potarite (HgPd) was studied in r²SCAN, where its mean atomic volume equals 17.7 Å^3/atom. In the lab, HgPd (P4/mmm) shows a volume of 16.95 Å³/atom (diffraction).

Within GGA-PBEsol, rutile NbO₂ (at a pressure of 6 GPa) is found to have a mean atomic volume of 11.4 Å^3/atom. In the lab, NbO2 (I41/a) at ambient pressure shows a volume of 11.72 Å³/atom (diffraction).

PbSnSeTe (P2₁/m) ((100) plane strained biaxially by +2.4%) was studied in LDA, where its mean biaxial stress (tension positive) equals 2.086 GPa.

Within LDA, ordered Ga₀.₂₅Al₀.₇₅N (Pm) (Pm atomic arrangement with 33% mixed pairs) (remark: doubtful: it includes the strain energy of another functional's geometry) is found to have a formation energy per atom of -1.52 eV per atom.